Simulation summary

LDA run on rhombohedral ordered Zr0.5Ti0.5N (space group R-3m, #166), -1% (0001) biaxial strain finished: cell length a = 3.057 Å, c lattice constant = 15.21 Å, ρ = 6.763 g cm⁻³, avg. NN distance r_NN = 2.146 Å, smallest first-neighbour distance of titanium = 2.118 Å, distance from Ti to its farthest first-shell neighbor = 2.118 Å
GGA-PBE run on orthorhombic Fe7NiB4 (space group Amm2, #38), under 5 GPa pressure finished: cell length a = 4.191 Å, unit-cell edge length b = 7.079 Å, c lattice constant = 7.117 Å, ρ = 7.752 g cm⁻³, avg. NN distance r_NN = 2.108 Å, smallest first-neighbour distance of iron = 2.130 Å
GGA-PBEsol run on monoclinic InCu7O4 (space group C2/m, #12), +2.25% (001) biaxial strain finished: cell length a = 6.424 Å, unit-cell edge length b = 6.045 Å, c lattice constant = 8.782 Å, ρ = 6.176 g cm⁻³, avg. NN distance r_NN = 1.879 Å, smallest first-neighbour distance of copper = 1.814 Å
GLLB-SC run on monoclinic ordered In0.75Ga0.25P (space group Cm, #8), uniaxial strain ∥ [001]: +0.5% finished: theoretical VBM–CBM gap = 1.32 eV [measured: In0.75Ga0.25P (P63mc): band gap 1.6 eV (nanostructure, 10 K, photoluminescence assigned to band-to-band emission)]
PET-MAD-S 1.6 (machine-learned potential) run on tetragonal NbCrN (space group P4/nmm, #129), -1% (001) biaxial strain finished: wavenumber of the lowest-lying optical phonon at the Brillouin zone centre (negative if imaginary) = 140.3 cm⁻¹
HSEsol run on orthorhombic SnHfO4 (space group Pnc2, #30) finished: theoretical minimum direct energy gap = 4.703 eV
LDA run on tetragonal Ca2BiTaO6 (space group P4/mmm, #123) finished: DOS within ~0.2 eV of E_F = 0.124 states/eV per atom
LDA run on Si11C (space group Pm), +1% biaxial strain in the (001) plane finished: DOS within ~0.4 eV of E_F = 0.061 states/eV per atom
GGA-PBEsol run on tetragonal CoAuZn2 (space group P4/mmm, #123) finished: magnetic moment = 0.05 μ_B/atom
PBEsol+D4 run on trigonal tellurium, uniaxial strain ∥ [1-100]: -3% finished: wavenumber of the lowest-lying optical phonon at the Brillouin zone centre (negative if imaginary) = 76.35 cm⁻¹
SCAN run on orthorhombic ordered Zr0.5Ti0.5Ge (space group Pmma, #51) (remark: doubtful: it includes the strain energy of another functional's geometry) finished: E_f = -0.59 eV per atom
r²SCAN run on BaPCl (space group Cc), -3% biaxial strain in the (001) plane finished: strain-induced change in total energy = 9.754 meV atom⁻¹, average in-plane stress (tensile positive) = -1.659 GPa